crystal	space group	system	method	remark	result	measured
intermetallic Ba2NiCd	R3m	-	r2SCAN	-	volume 39.4 Å³ per atom	-
Li2S4SiZn	Pmn2_1	-	SevenNet-l3i5 (machine-learned potential)	-	lowest optical phonon at the zone centre (negative if imaginary) 70.79 cm⁻¹	-
Br2Cl4MnRb2	I4/mmm	-	PET-OMat-S (machine-learned potential)	-	elastic constant C44 5.49 GPa; Poisson's ratio (Hill average) 0.299; longitudinal speed of sound in a polycrystal 2.343 km/s; transverse speed of sound in a polycrystal 1.255 km/s; elastic Debye temperature 133.2 K	-
zircon-type BiO4V	-	-0.8% uniaxial strain along [100]	r2SCAN	without LO-TO splitting	highest zone-center phonon 880 cm⁻¹	unstrained BiO4V (I41/amd): highest zone-centre phonon 858 cm⁻¹ (Raman)
Ag2GeTe4Zn	I-4	-	revM11	-	computed band gap 4.80 eV	-
intermetallic Sc2AgIn	Fm-3m	-	r2SCAN	-	formation energy -0.44 eV per atom	-
CuGa2Te4	P-42m	-	PBEsol	-	computed band gap 0.00 eV	-
Ba2Mg2CuAg	Imma	-	PBEsol	-	formation energy -0.10 eV per atom	-
chromium sulfide (CrS)	P6_3/mmc	-	r2SCAN+SOC	not the ground state	magnetic moment 1.99 μB per atom	-
barium carbide (BaC2)	C2/m	on the lattice of CaC2	PBEsol	doubtful: a control may not isolate what it is meant to, or may not be quite as described; without LO-TO splitting	highest zone-center phonon 1937 cm⁻¹	unstrained BaC2 (I4/mmm): highest zone-centre phonon 1832 cm⁻¹ (powder)
lithium oxide (LiO)	P4_2/mnm	+1.6% uniaxial strain along [100]	HSE06	-	lowest optical phonon at the zone centre (negative if imaginary) 136.7 cm⁻¹	-
beryllium magnesium cadmium telluride (BeMgCd2Te4)	P-42m	-	SCAN	doubtful: it includes the strain energy of another functional's geometry	energy of mixing from BeCd3Te4 and BeMg3Te4 in the P-43m structure -0.540 meV/atom	-